{"formula": "tetragonal Cr3MoO12", "sg": "No. 75", "xc": "DFT (r2SCAN)", "remark": "doubtful", "density of states within about 0.4 eV of the Fermi level [states/eV per atom]": 0.084}
{"formula": "orthorhombic LuO4Ta", "sg": "No. 65", "xc": "DFT (PBEsol)", "computed smallest direct gap [eV]": 2.632}
{"formula": "cubic CsPbBr3", "sg": "Pm-3m", "case": "+1.8% shear strain between [110] and [001]", "xc": "PBE+D3", "lowest optical phonon at the zone centre (negative if imaginary) [cm⁻¹]": 32.09}
{"formula": "monoclinic ordered SnGe0.5Si1.5N4", "sg": "No. 6", "case": "sheared by +1.5% between the [010] and [100] axes", "xc": "DFT (PBE)", "remark": "doubtful", "hole mass (harmonic mean over directions) [m_e]": 1.600}
{"formula": "IrGe", "sg": "Pnma", "xc": "optB88-vdW", "volume [Å³/atom]": 16.3, "observed": "volume = 15.37 Å³/atom (diffraction)"}
{"formula": "orthorhombic La2ScTi", "sg": "No. 25", "xc": "DFT (LDA)", "energy of formation [eV/atom]": 0.29}
{"formula": "tetragonal Ba2CrMnO6", "sg": "No. 123", "xc": "MACE-MPA-0 (machine-learned potential)", "lowest optical phonon at the zone centre (negative if imaginary) [cm⁻¹]": -193.7}
{"formula": "tetragonal ordered Ga0.5Al0.5P", "sg": "No. 115", "case": "under biaxial strain of +1.5% in the (001) plane, other dimensions fixed", "xc": "GFN1-xTB (tight binding)", "energy relative to the unstrained cell [meV/atom]": 4.629, "mean in-plane stress, positive in tension [GPa]": 2.175}
{"formula": "tetragonal KNb2O6Y", "sg": "No. 123", "xc": "PET-OMAD-S (machine-learned potential)", "volume [Å³/atom]": 12.7}
{"formula": "tetragonal AuGeSc", "sg": "No. 129", "xc": "DFT (PBE)", "density [g/cm³]": 7.852, "mean distance to the nearest neighbour [Å]": 2.786}
{"formula": "trigonal S", "sg": "No. 152", "case": "under biaxial strain of +0.75% in the (0001) plane", "xc": "revPBE+D3", "volume [Å³/atom]": 25.9, "observed": "unstrained S (Fddd): volume = 25.32 Å³/atom (diffraction)"}
{"formula": "ZrTiO4", "sg": "P-4m2", "xc": "DFT (PBEsol)", "remark": "doubtful", "mean electron mass [m_e]": 1.06}